Calculated properties

Formula	Symmetry	System	Method	Remark	Mean atomic volume [Å³ per atom]	measured
Ge2HfN4	Cc	+1.5% biaxial strain in the (100) plane	PBEsol	-	11.9	-
Sc3LaB	Pm-3m, cubic	-	MACE-MPA-0 (machine-learned potential)	-	22.6	-
SnGe2SiO8	C2/m, monoclinic	under biaxial strain of -1% in the (001) plane	MACE-MPA-0 (machine-learned potential)	-	9.8	-
cinnabar (mercury sulfide)	-	-	PET-MAD-S 1.6+D3(BJ) (machine-learned potential)	-	23.9	volume = 23.55 Å³/atom (diffraction)
InGa3Al2As6	P3m1	-	PBE	-	24.6	-
beta-InSe	P63/mmc	-3% biaxial strain in the (0001) plane	PET-OMAD-S+D3(BJ) (machine-learned potential)	-	26.3	-
SiGe	Cm, monoclinic	uniaxial strain ∥ [010]: +2.4%	CHGNet 0.3.0 (machine-learned potential)	-	22.2	-
NiAl3 (nickel trialuminide)	R-3m, rhombohedral	-	EAM (force field)	doubtful: it relaxed to a cell whose proportions differ from the given one's by over 8%	15.3	-
ReO3-type scandium fluoride	-	-	PBE	-	16.7	volume = 16.15 Å³/atom (300 K, diffraction)
CrTiNbN3	P3m1	-3% biaxial strain in the (0001) plane	PBEsol	-	9.1	-
Ca3Pb	Pm-3m	-	r²SCAN	-	32.1	-
wurtzite cadmium selenide	-	uniaxial strain ∥ [0001]: -1%	rev-vdW-DF2	-	29.7	unstrained CdSe (P63mc): volume = 28.05 Å³/atom (diffraction)